PET-OMat-S (machine-learned potential) predicts that Mn3GaN (manganese gallium nitride) (Pm-3m) has a mean atomic volume of 11 Å3/atom. When it is measured, the volume is 11.85 Å³/atom (diffraction).
DFT (PBEsol) predicts that SnSi4Ge5 (I-4) (+1.6% strain applied along the [001] axis) has a mean atomic volume of 23 Å3/atom.
PET-OMat-S (machine-learned potential) gives cubic perovskite lead metastannate (Pm-3m) (pressure: 3 GPa) a mean atomic volume of 14 Å3/atom. Experimentally, PbSnO3 (Fd-3m) at ambient pressure has a volume of 15.39 Å³/atom (diffraction).
DFT (PBEsol) gives B2 ErZn (+1% strain applied along the [110] axis) a mean atomic volume of 22 Å3/atom.
DFT-LDA predicts that SbB2N3 (Cm) (remark: doubtful: it relaxed to a cell whose proportions differ from the given one's by over 8%) has a mean atomic volume of 13 Å3/atom.
DFT (PBEsol) predicts that In2Ga3P5 (R3m) has a mean atomic volume of 22 Å3/atom.
PBE+rVV10L predicts that TiSn2Te6 (P-3m1) has a mean atomic volume of 30 Å3/atom.
r2SCAN meta-GGA predicts that Li2MnN2 (P-3m1) (-1.5% strain applied along the [1-100] axis) has a mean atomic volume of 8 Å3/atom.
CHGNet 0.3.0+D3(BJ) (machine-learned potential) predicts that ZrPtS2Se2 (C2/m) has a mean atomic volume of 20 Å3/atom.
rev-vdW-DF2 gives Cd7S2Se5 (R3m) a mean atomic volume of 29 Å3/atom.
EAM (force field) predicts that TaW2Mo2 (Cm) has a mean atomic volume of 16 Å3/atom.
PET-OMat-S (machine-learned potential) predicts that Al8C4S3O (R3m) (+1% (0001) biaxial strain) has a mean atomic volume of 15 Å3/atom.
DFT (PBEsol) predicts that Mg2SSe (R3m) has a mean atomic volume of 24 Å3/atom.
DFT (PBE) predicts that TiNbRu2 (P4/mmm) has a mean atomic volume of 15 Å3/atom.
DFT (PBE) predicts that MgZnO2 (R3m) (-1.6% biaxial strain in the (0001) plane) has a mean atomic volume of 12 Å3/atom.
PET-OMat-S (machine-learned potential) gives orthorhombic lanthanum gallium oxide a mean atomic volume of 12 Å3/atom. As measured, it has a volume of 11.78 Å³/atom (diffraction).
SevenNet-0 (machine-learned potential) predicts that CoPt3Ni4Si8 (Cm) (-0.5% strain applied along the [001] axis) has a mean atomic volume of 13 Å3/atom.
PBE+D3(BJ) gives ZrPtSe4 (P2/m) (at 8 GPa) a mean atomic volume of 19 Å3/atom.
PET-OMat-S (machine-learned potential) gives rock salt sodium hydride a mean atomic volume of 14 Å3/atom. As measured, it has a volume of 14.53 Å³/atom (diffraction).
PBE+D4 gives trigonal Te (P3121) (at 1.5 GPa) a mean atomic volume of 31 Å3/atom. As measured, Te (P3121) at ambient pressure has a volume of 33.94 Å³/atom (diffraction).
DFT (PBE) predicts that YScInN3 (Cmmm) has a mean atomic volume of 13 Å3/atom.
DFT-LDA gives VMoSi2 (Pmmm) a mean atomic volume of 13 Å3/atom.
DFT (PBE) predicts that Ru3Co2Ni (P4/mmm) has a mean atomic volume of 13 Å3/atom.
EAM (force field) gives FePtNi6 (Fm-3m) (-4.5% strain applied along the [111] axis) a mean atomic volume of 11 Å3/atom.
DFT (PBEsol) predicts that TiVO4 (P-421m) (+1.5% uniaxial strain along [110]) has a mean atomic volume of 10 Å3/atom.
r2SCAN+D3(BJ) predicts that Sb2S3 (antimony(III) sulfide) (C2/m) has a mean atomic volume of 25 Å3/atom. As measured, Sb2S3 (Pnma) has a volume of 24.22 Å³/atom (128 K, diffraction).
PET-OMat-S (machine-learned potential) predicts that CoSnF6 (Fm-3m) has a mean atomic volume of 17 Å3/atom. When CoSnF6 (R-3) is measured, the volume is 13.65 Å³/atom (diffraction).
GFN1-xTB (tight binding) gives ZrSi2N4 (R3m) (+2.4% (0001) biaxial strain) (remark: doubtful: it relaxed to a cell whose proportions differ from the given one's by over 8%) a mean atomic volume of 10 Å3/atom.
MACE-MPA-0 (machine-learned potential) predicts that SiO2 (silicon dioxide) (Cc) (pressure: 6 GPa) has a mean atomic volume of 13 Å3/atom. When SiO2 (Cc) at ambient pressure is measured, the volume is 14.74 Å³/atom (diffraction).
DFT-LDA predicts that Ti2NbN3 (C2/m) (C2/m order with 44% unlike pairs) has a mean atomic volume of 10 Å3/atom.
MACE-MPA-0 (machine-learned potential) predicts that TiN (titanium mononitride) has a mean atomic volume of 10 Å3/atom. When TiN (Fm-3m) is measured, the volume is 9.49 Å³/atom (diffraction).
SevenNet-0 (machine-learned potential) predicts that Ta5MoC6 (C2/m) has a mean atomic volume of 11 Å3/atom.